{"formula": "Ti3Co4Ag", "sg": "R-3m", "xc": "DFT (r2SCAN)", "bulk modulus [GPa]": 192}
{"formula": "Sc-Ru-Ir compound Sc₂RuIr", "sg": "Fm3̄m", "xc": "hybrid DFT (HSE06)", "bulk modulus [GPa]": 170}
{"formula": "YSi3", "sg": "Cmcm", "case": "at 2 GPa", "xc": "DFT-PBEsol", "bulk modulus [GPa]": 104}
{"formula": "ZrS2", "sg": "R-3m", "xc": "DFT (LDA)", "bulk modulus [GPa]": 42, "lab value": "ZrS2 (P-3m1): bulk modulus 32.7 GPa (powder, synchrotron XRD without pressure medium)"}
{"formula": "Hf-Pd-Zn compound Hf₂PdZn", "sg": "Fm3̄m", "xc": "rev-vdW-DF2", "bulk modulus [GPa]": 136}
{"formula": "ordered Zr₀.₅Ti₀.₅Ag₄", "sg": "C2/m", "xc": "EAM (force field)", "bulk modulus [GPa]": 94}
{"formula": "Hf₇Te (hafnium telluride)", "sg": "Fm3̄m", "xc": "BEEF-vdW", "bulk modulus [GPa]": 108}
{"formula": "TlGaSeTe", "sg": "R3m", "xc": "PET-OMAD-S+D3(BJ) (machine-learned potential)", "bulk modulus [GPa]": 34}
{"formula": "MnPd2Ni", "sg": "P4/mmm", "xc": "PET-OMat-S (machine-learned potential)", "remark": "not the ground state", "bulk modulus [GPa]": 109}
{"formula": "PbZrO₃ (lead zirconium oxide)", "sg": "R3̄", "xc": "PET-OMat-S (machine-learned potential)", "bulk modulus [GPa]": 36, "lab value": "PbZrO3 (Pbam): bulk modulus 102 GPa"}
{"formula": "Ni-Al compound Ni₇Al", "sg": "I4/mmm", "xc": "SevenNet-l3i5 (machine-learned potential)", "bulk modulus [GPa]": 194}
{"formula": "Ni-Cu compound Ni₇Cu₂", "sg": "P6̄2m", "xc": "EAM (force field)", "bulk modulus [GPa]": 128}
{"formula": "Sr-Mg-Ag compound SrMg₂Ag₂", "sg": "I4/mmm", "case": "at the lattice parameters of SrMg₂Zn₂", "xc": "PET-OMat-S (machine-learned potential)", "bulk modulus [GPa]": 43}
{"formula": "ZnTe (zinc telluride)", "sg": "R3m", "xc": "PET-MAD-S 1.6+D3(BJ) (machine-learned potential)", "bulk modulus [GPa]": 49, "lab value": "ZnTe (cubic ZnS type, F-43m): bulk modulus 51 GPa (mean cation polyhedral modulus, equals crystal's by symmetry)"}
{"formula": "Fe-Co-Al compound FeCo₂Al₃", "sg": "I4/mmm", "xc": "hybrid DFT (HSE06)", "bulk modulus [GPa]": 203}
{"formula": "VNiSi (vanadium nickel silicide)", "sg": "Pnma", "xc": "DFT-PBEsol", "bulk modulus [GPa]": 215}
{"formula": "ordered Sn₀.₂Ge₀.₂Si₀.₆", "sg": "Imm2", "xc": "PET-OMat-S (machine-learned potential)", "bulk modulus [GPa]": 66}
{"formula": "Co-Ag-Ir compound Co₄AgIr", "sg": "P4/mmm", "xc": "PET-OMat-S (machine-learned potential)", "bulk modulus [GPa]": 158}
{"formula": "Mo-Pt compound MoPt₃", "sg": "P6₃/mmc", "xc": "MEAM (force field)", "bulk modulus [GPa]": 272}
{"formula": "Hf₂NbGeO₈", "sg": "Cmmm", "xc": "DFT (r2SCAN)", "bulk modulus [GPa]": 214}
{"formula": "YScSb (yttrium scandium antimonide)", "sg": "I4/mmm", "xc": "PET-OMat-S (machine-learned potential)", "bulk modulus [GPa]": 68}
{"formula": "Hf-Ir compound HfIr₇", "sg": "Fm3̄m", "xc": "PET-OMat-S (machine-learned potential)", "bulk modulus [GPa]": 298}
{"formula": "Y₃TiO (yttrium titanium oxide)", "sg": "Pm3̄m", "case": "at the lattice parameters of Y₃ZrO", "xc": "DFT-PBEsol", "bulk modulus [GPa]": 66}
{"formula": "Zr-Sc-Zn compound ZrScZn₄", "sg": "P6₃mc", "case": "at the lattice parameters of ScAgZn₄", "xc": "PET-OMAD-S (machine-learned potential)", "bulk modulus [GPa]": 113}
{"formula": "ZrNbC2", "sg": "P-3m1", "xc": "DFT-PBEsol", "bulk modulus [GPa]": 276}
{"formula": "ordered Mg₀.₁₂₅Hg₀.₅Zn₀.₃₇₅Se", "sg": "P3m1", "xc": "PET-MAD-S 1.6 (machine-learned potential)", "bulk modulus [GPa]": 51}
{"formula": "C₇H₄I₂Se", "sg": "P2₁/m", "xc": "PET-MAD-S 1.6+D3(BJ) (machine-learned potential)", "bulk modulus [GPa]": 10}
{"formula": "ordered SrZr₀.₅Ti₀.₅N₂", "sg": "P4mm", "xc": "DFT-PBEsol", "bulk modulus [GPa]": 122}
{"formula": "Ti-Cu compound TiCu₃", "sg": "Pm3̄m", "xc": "DFT (LDA)", "remark": "doubtful", "bulk modulus [GPa]": 167}
{"formula": "Ba₂ZnPBi", "sg": "Cmc2₁", "xc": "PET-OMat-S (machine-learned potential)", "bulk modulus [GPa]": 32}
{"formula": "CaTiSiGeO7", "sg": "P1", "xc": "rigid-ion Morse (force field)", "bulk modulus [GPa]": 153}
{"formula": "Y2Co4In3", "sg": "P-3m1", "xc": "PET-OMat-S (machine-learned potential)", "bulk modulus [GPa]": 92}